How well do first-principles methods describe BaCl2 (Pnma)?

Formation energy. Experiment gives -860.1 kJ/mol, or -2.971 eV/atom (formation enthalpy, 298.15 K), -859.8 kJ/mol, or -2.97 eV/atom (formation enthalpy, C23, 298 K) and -858.6 kJ/mol, or -2.966 eV/atom (formation enthalpy, α, 298.15 K, solution calorimetry). Calculations give -2.823 eV/atom with DFT-LDA and -2.604 eV/atom with PET-OMAD-S (machine-learned potential).

Volume. In the lab it is 29.24 Å³/atom (diffraction). Calculations give 26.9 Å³/atom with DFT-LDA, 29.45 Å³/atom with PET-OMat-S+D3(BJ) (machine-learned potential), 28.21 Å³/atom with DFT (PBEsol), 27.24 Å³/atom with PET-OMAD-S+D3(BJ) (machine-learned potential), 28.4 Å³/atom with PET-OMAD-S (machine-learned potential), 30.93 Å³/atom with MACE-MPA-0 (machine-learned potential), 27.28 Å³/atom with PBEsol+D3(BJ) and 29.65 Å³/atom with r2SCAN meta-GGA.

Density. Experiment gives 3.9 g/cm³ (298 K) and 3.82 g/cm³. Calculations give 4.284 g/cm³ with DFT-LDA and 4.085 g/cm³ with DFT (PBEsol).